First-principles data

DFT-r2SCAN gives Sr2AlTiS5 [Cmc2_1] a modulus of elasticity in shear of 30.7 GPa, a Young's modulus (Y) of 77.1 GPa, a ν of 0.26, a mass per unit volume of 3.39 g/cm³, a bulk modulus B of 52.1 GPa and an AU of 0.60.
DFT-r2SCAN predicts that Ni3IrGa2 [P2/m] has an enthalpy of formation of -0.3 eV per atom.
DFT-r2SCAN predicts that MgRh3In3 [R-3m] has an ε2^inter(0.5 eV) of 61, an ε2^inter(0.75 eV) of 47, an ε2^inter(1 eV) of 36, an ε2^inter(1.25 eV) of 22, an ε2^inter(1.5 eV) of 24 and an ε2^inter(2 eV) of 18.
DFT-HSE06 gives MnAl2Po4 [I-42m] a calculated min. direct gap of 1.13 eV.
DFT-r2SCAN gives Ca2Pd6Sb [C2/m] a small-sphere absorption in water over the 400–700 nm range of 22 μm²/μm³ and a small-sphere absorption in water over the 700–1350 nm range of 5.8 μm²/μm³.
DFT-r2SCAN gives Y3AsO7 [Cmcm] a 11 component of the elastic stiffness tensor in Voigt notation of 287 GPa, a 12 component of the elastic stiffness tensor in Voigt notation of 109 GPa, a 13 component of the elastic stiffness tensor in Voigt notation of 111 GPa, a 22 component of the elastic stiffness tensor in Voigt notation of 319 GPa, a 23 component of the elastic stiffness tensor in Voigt notation of 128 GPa and a 33 component of the elastic stiffness tensor in Voigt notation of 313 GPa.
DFT-r2SCAN predicts that Pd6PtCu [P4/mmm] has a 450 nm reflectance of 66 %, a 550 nm reflectance of 70 %, a 633 nm reflectance of 73 % and a 650 nm reflectance of 74 %.
DFT-r2SCAN gives YCuSnSe3 [P2_1/m] an E_hull of 31 meV atom⁻¹, an atomisation energy per atom of 4.23 eV per atom, a mass per unit volume of 5.71 g/cm³ and an energy of formation including the spin-orbit interaction of -1.084 eV per atom.
DFT-r2SCAN gives Pd3Au2Al4 [C2/m] a small-sphere absorption in water over the 400–700 nm range of 25 μm²/μm³ and a small-sphere absorption in water over the 700–1350 nm range of 2.8 μm²/μm³.
DFT-r2SCAN gives Hf2RhZn [P4/mmm] an average net Bader charge per Hf atom of 1.44 e, an average net Bader charge per Rh atom of -1.92 e and an average net Bader charge per Zn atom of -0.95 e.
DFT-r2SCAN predicts that BaIn2O4 [Fd-3m] has a volume per atom of 16 A^3/atom. Experiment gives BaIn2O4 (P21/c) a volume of 14.68 Å³/atom (diffraction).
r2SCAN+rVV10 gives GaSbS [Cmc21] (remark: elastically unstable) a 11 component of the elastic stiffness tensor in Voigt notation of 108 GPa, a 12 component of the elastic stiffness tensor in Voigt notation of 8.7 GPa, a 13 component of the elastic stiffness tensor in Voigt notation of 17.8 GPa, a 22 component of the elastic stiffness tensor in Voigt notation of 98.7 GPa, a 23 component of the elastic stiffness tensor in Voigt notation of 19.5 GPa and a 33 component of the elastic stiffness tensor in Voigt notation of 83.8 GPa.
DFT-r2SCAN gives NiAu3 [I4/mmm] a small-sphere absorption in water over the 400–700 nm range of 18 μm²/μm³ and a small-sphere absorption in water over the 700–1350 nm range of 4.4 μm²/μm³.
DFT-r2SCAN predicts that ZrPtGe [Pnma] has a number of 4d electrons per zirconium atom in filled states of 3.1, a Zr 4d-band center vs. EF (occupied states) of -2.65 eV, a number of 5d electrons per platinum atom in filled states of 8.9, a Pt 5d-band center vs. EF (occupied states) of -4.17 eV, a number of 4s electrons per germanium atom in filled states of 1.3 and a Ge 4s-band center vs. EF (occupied states) of -9.84 eV.
r2SCAN+rVV10 predicts that SrCeCuTe3 [Cmcm] has an average net Bader charge per Sr atom of 1.50 e, an average net Bader charge per Ce atom of 1.67 e, an average net Bader charge per Cu atom of 0.14 e and an average net Bader charge per Te atom of -1.10 e.
DFT-r2SCAN gives ZrRhPdZn [F-43m] a closest Rh–Zn contact distance of 2.74 angstrom and a closest Zr–Pd contact distance of 2.74 angstrom.
DFT-HSE06 gives RbNa2AcBr6 [R3] a calculated min. direct gap of 5.62 eV, a calculated band-gap energy (incl. SOC) of 5.44 eV and a calculated min. direct gap (incl. SOC) of 5.44 eV.
r2SCAN+rVV10 gives Ba2SmUS6 [P2_1/c] a total magnetic moment without the 4f contribution of 0.00 μB per formula unit.
DFT-r2SCAN predicts that MgPd3Ag2 [Cmmm] has an enthalpy of formation of -0.3 eV per atom.
DFT-r2SCAN gives NpCoBeP2 [I-4m2] a 450 nm reflectance of 45 %, a 550 nm reflectance of 47 %, a 633 nm reflectance of 51 % and a 650 nm reflectance of 51 %.
DFT-r2SCAN gives Pd9Ag2Sn [P4/mmm] a density of states at the Fermi level of 0.85 per eV per atom.
DFT-r2SCAN predicts that OsGe2 (osmium digermanide) [C2/m] has a number of 5d electrons per osmium atom in filled states of 7.1, an Os 5d-band center vs. EF (occupied states) of -3.55 eV, a number of 4s electrons per germanium atom in filled states of 1.4, a Ge 4s-band center vs. EF (occupied states) of -9.32 eV, a number of 4p electrons per germanium atom in filled states of 2.6 and a Ge 4p-band center vs. EF (occupied states) of -4.78 eV.
DFT-r2SCAN gives Ag5Au6Bi [Immm] a ħω_p (intraband, unscreened) of 5.41 eV, a minimum unscreened plasma energy over polarizations of 5.30 eV, a −ε′/ε″ (633 nm) of 1.3, a solar energy absorption of an opaque layer of 24 %, a luminous transmittance of a 10 nm thick film of 32 % and a spectral width of the indefinite-permittivity range of 0.00 eV.
DFT-r2SCAN gives Ag6Se2S [C2/c] an electron band mass of 0.33 m_e.